First-principles data

Compound  Space group  System  experimental value  Functional  Volume per atom [Å³ per atom]
LaScAl2O6  P4/mmm, No. 123  at 10 GPa  -  PET-OMat-S (machine-learned potential)  9.9
InGaAlSb3  P3m1, No. 156  -  -  LAK  32.9
Ge3As4  P63/m, No. 176  -  -  GGA-PBE  27.8
ScAlO3  R3c  +2.4% uniaxial strain along [11-20]  unstrained ScAlO3 (Pnma): volume = 9.30 Å³/atom (293 K, diffraction)  MACE-MPA-0 (machine-learned potential)  10.1
RuPdNi2Si4  Pm, No. 6  -  -  GGA-PBEsol  12.9
Ca2SnTeO6  C2/m, No. 12  +0.5% biaxial strain in the (001) plane  -  GGA-PBE  13.9
B2 NiAl  Pm-3m, No. 221  -  volume = 11.96 Å³/atom (diffraction)  r2SCAN meta-GGA  11.7
BaHfAl4  F-43m, No. 216  +2% biaxial strain in the (111) plane  -  GGA-PBE  21.7
SrB6  Pm-3m, No. 221  -  -  PET-OMat-S (machine-learned potential)  10.5
CsCNS  Pnma, No. 62  -0.5% biaxial strain in the (001) plane  unstrained CsCNS (Pnma): volume = 26.31 Å³/atom (diffraction)  GGA-PBEsol  25.3
SrSc2HfO6  Imm2  at 8 GPa  -  CHGNet 0.3.0 (machine-learned potential)  12.3
cubic SrTiO3  -  at 10 GPa  SrTiO3 (Pm-3m) at ambient pressure: volume = 11.85 Å³/atom (diffraction)  GGA-PBEsol  11.3